Calculations on scheelite hafnium germanate (+2.4% uniaxial strain along [100]) with DFT-r2SCAN (remark: without LO-TO splitting) yield a highest Γ-point phonon frequency of 789 cm-1.

Calculations on MgCd<sub>2</sub>ZnTe<sub>4</sub> (Pmm2, orthorhombic) with PET-MAD-S 1.6+D3(BJ) (machine-learned potential) yield a G<sub>Hill</sub> of 15.17 GPa, a Young's modulus (Voigt–Reuss–Hill average) of 40.56 GPa, a ν<sub>H</sub> of 0.337, a longitudinal sound speed in the polycrystalline material of 3.413 km s⁻¹, a shear sound speed (polycrystalline) of 1.694 km s⁻¹ and a Debye temperature Θ<sub>D</sub> from the average sound velocity of 177.6 K.

Calculations on ZrTaSeTe3 (P3m1) with r2SCAN+D3(BJ) (remark: without LO-TO splitting) yield a highest Γ-point phonon frequency of 256 cm-1.

With r2SCAN+D3(BJ), we obtain for 2H-WSe2 (P63/mmc) (remark: doubtful) a c-axis lattice thermal conductivity at room temperature of 3.044 W/m-K. Experimentally, it has a thermal conductivity of 2.2 W/(m K) (along c, 295 K, time-domain thermoreflectance).

With DFT-PBEsol, we obtain for Sc<sub>2</sub>ZrMg (Pmm2, orthorhombic) a ν<sub>H</sub> of 0.286, a longitudinal sound speed in the polycrystalline material of 5.150 km s⁻¹, a shear sound speed (polycrystalline) of 2.820 km s⁻¹ and a Debye temperature Θ<sub>D</sub> from the average sound velocity of 330.7 K.

With DFT-HSE06, we obtain for InScO<sub>2</sub> (R-3m, rhombohedral) a cell volume per atom of 15 Å³ per atom.

With optB88-vdW, we obtain for Ti2VMoN4 (P-6m2) an electronic DOS in a window of about ±0.2 eV centered on the Fermi energy of 0.601 states/eV per atom.

Calculations on germanium diselenide (I-42d, tetragonal) with DFT-r2SCAN yield a calculated band gap E<sub>g</sub> of 2.0 eV. When GeSe2 (amorphous) is measured, the optical gap is 2.25 eV.

With DFT (LDA), we obtain for Mg<sub>4</sub>ZnSe<sub>2</sub>Te<sub>3</sub> (R3m, rhombohedral) an E<sub>form</sub> of -0.8 eV atom⁻¹.

Calculations on TaTiW<sub>8</sub> (P-1, triclinic) with DFT-r2SCAN yield an electronic DOS in a window of about ±0.2 eV centered on the Fermi energy of 0.447 states/eV per atom.

Calculations on TiCu<sub>3</sub> (P6<sub>3</sub>/mmc, hexagonal) with DFT (LDA) yield a calculated band gap E<sub>g</sub> of 0.0 eV.

With DFT-r2SCAN, we obtain for GeHf<sub>2</sub>SiSb<sub>2</sub> (P-4m2, tetragonal) an E<sub>form</sub> of -0.5 eV atom⁻¹.

With r2SCAN+D3(BJ)-ATM, we obtain for ZrV<sub>2</sub>GaN (Cmcm, orthorhombic) an electronic DOS in a window of about ±0.4 eV centered on the Fermi energy of 0.663 states/eV per atom and an excess enthalpy over a mechanical mixture of Cmcm Zr<sub>3</sub>GaN and Cmcm V<sub>3</sub>GaN of 98.54 meV per atom.

With DFT-HSE06, we obtain for Cd<sub>5</sub>Hg<sub>2</sub>S<sub>6</sub>Se (Imm2, orthorhombic) (-2% uniaxial strain along [100]) a calculated band gap E<sub>g</sub> of 1.1 eV.

With HSE06+D3(BJ), we obtain for ZrMo<sub>3</sub>S<sub>5</sub>Te<sub>3</sub> (P3m1, trigonal) a compression modulus of 67 GPa.

Calculations on Cu<sub>2</sub>NiSiSe<sub>2</sub>Te<sub>2</sub> (C2, monoclinic) with PET-OMat-S (machine-learned potential) yield a G<sub>Hill</sub> of 18.24 GPa, a Young's modulus (Voigt–Reuss–Hill average) of 49.86 GPa, a ν<sub>H</sub> of 0.367, a longitudinal sound speed in the polycrystalline material of 3.918 km s⁻¹, a shear sound speed (polycrystalline) of 1.797 km s⁻¹ and a Debye temperature Θ<sub>D</sub> from the average sound velocity of 211.9 K.

Calculations on RhCu<sub>2</sub>Al<sub>4</sub> (R-3m, rhombohedral) with DFT-PBEsol yield an electronic DOS in a window of about ±0.2 eV centered on the Fermi energy of 0.441 states/eV per atom, a G<sub>Hill</sub> of 46.34 GPa, a Young's modulus (Voigt–Reuss–Hill average) of 124.2 GPa, a c<sub>11</sub> of 218.7 GPa, a c<sub>12</sub> of 110.4 GPa and a c<sub>13</sub> of 63.91 GPa.

Calculations on TiAg3 (P63/mmc) with DFT (LDA) yield a net magnetization of 0.1 μB per atom.

Calculations on Mg<sub>2</sub>In<sub>3</sub>GaO<sub>8</sub> (R-3m, rhombohedral) with PET-OMAD-S (machine-learned potential) yield a cell volume per atom of 12 Å³ per atom.

Calculations on MgZnY<sub>4</sub>O<sub>8</sub> (F-43m, cubic) with DFT-r2SCAN yield a volumetric mass density of 4.767 g/cm³, a ⟨d<sub>NN</sub>⟩ of 2.144 Å, an a of 9.278 Å, a mean Zn–neighbor distance (4 nearest neighbors) of 2.089 Å and a mean Mg–neighbor distance (4 nearest neighbors) of 2.102 Å.

Calculations on tetragonal CsAgCl<sub>2</sub> with DSH+SOC yield a calculated band gap E<sub>g</sub> of 5.7 eV. In experiments on CsAgCl2 (Cmcm), the band gap is 4.17 eV (powder, UV-vis absorption).

With HSE06+BSE, we obtain for anticotunnite lithia a binding energy of the lowest zero-momentum exciton of 1.292 eV, an optical gap (lowest bright exciton) of 6.143 eV and a n<sub>BSE</sub>(589 nm) of 1.819. Experiment gives Li2O (Fm-3m) a refractive index of 1.644 (at 589 nm, handbook value).

Calculations on spinel cadmium aluminate (+4.5% shear strain between [110] and [001]) with DFT-HSE06 yield a calculated E<sub>g</sub> (direct) of 4.262 eV.

Calculations on Mg3La2Ag (Pmm2) with DFT-r2SCAN yield a cell volume per atom of 27 Å³ per atom.

Calculations on KCoS2 (R3m) with DFT-HSE06 yield a cell volume per atom of 18 Å³ per atom.

With DFT-HSE06, we obtain for AgCuF<sub>6</sub> (P312, trigonal) (+1.2% shear strain between [11-20] and [1-100]) (remark: doubtful: two programs disagree under PBEsol) a ⟨d<sub>NN</sub>⟩ of 1.906 Å, a shortest F–neighbor distance in the first coordination shell of 1.884 Å and a maximum distance from F to its first-shell neighbors of 2.062 Å.

With DFT-r2SCAN, we obtain for WTi<sub>3</sub>C<sub>4</sub> (P-6m2, hexagonal) a volumetric mass density of 7.272 g/cm³, a ⟨d<sub>NN</sub>⟩ of 2.167 Å, an a of 6.008 Å, a c lattice constant of 2.742 Å and an avg. NN distance at the Ti site (6 neighbors) of 2.230 Å.

With OFR2, we obtain for ZrCu<sub>2</sub>Ga (Fm-3m, cubic) an E<sub>form</sub> of -0.3 eV atom⁻¹.

Calculations on Sr4GeSI2 (P2/m) with DFT-r2SCAN yield a volumetric mass density of 4.130 g/cm³, a ⟨d<sub>NN</sub>⟩ of 3.160 Å, an a of 7.847 Å, a b lattice parameter of 4.603 Å, a c lattice constant of 8.331 Å and a cell angle beta (conventional cell) of 108.7 degrees.

With GFN1-xTB (tight binding), we obtain for SiSn (Cm, monoclinic) (at 1.5 GPa) (remark: doubtful: this method may have relaxed the cell to another structure than the given one) a lowest q = 0 optical phonon frequency ν<sub>opt</sub> (minus sign if imaginary) of 24.73 cm-1.

Calculations on D1a Ni<sub>4</sub>W with HSEsol yield an electronic DOS in a window of about ±0.2 eV centered on the Fermi energy of 0.509 states/eV per atom.

Calculations on CuGaSTe (I2<sub>1</sub>2<sub>1</sub>2<sub>1</sub>, orthorhombic) with DFT-PBEsol (remark: without LO-TO splitting) yield a highest Γ-point phonon frequency of 297 cm-1.